Calculated properties

crystal, space group, experiment, theory, result
gold iodide (AuI), Cmme, AuI (P42/ncm): volume 32.48 Å³/atom (diffraction), HSE06+D3(BJ), volume 31.1 Å³/atom
Ba2OPo, P4/nmm, -, PET-MAD-S 1.6 (machine-learned potential), lowest optical phonon at the zone centre (negative if imaginary) 52.32 cm⁻¹
CdPd2Cu intermetallic, Fm-3m, -, PBEsol+SOC, density of states within about 0.2 eV of the Fermi level 0.234 states/eV per atom
yttrium gold oxide (YAuO2), R-3m, -, r2SCAN+D3(BJ)-ATM, mean electron effective mass 0.41 m_e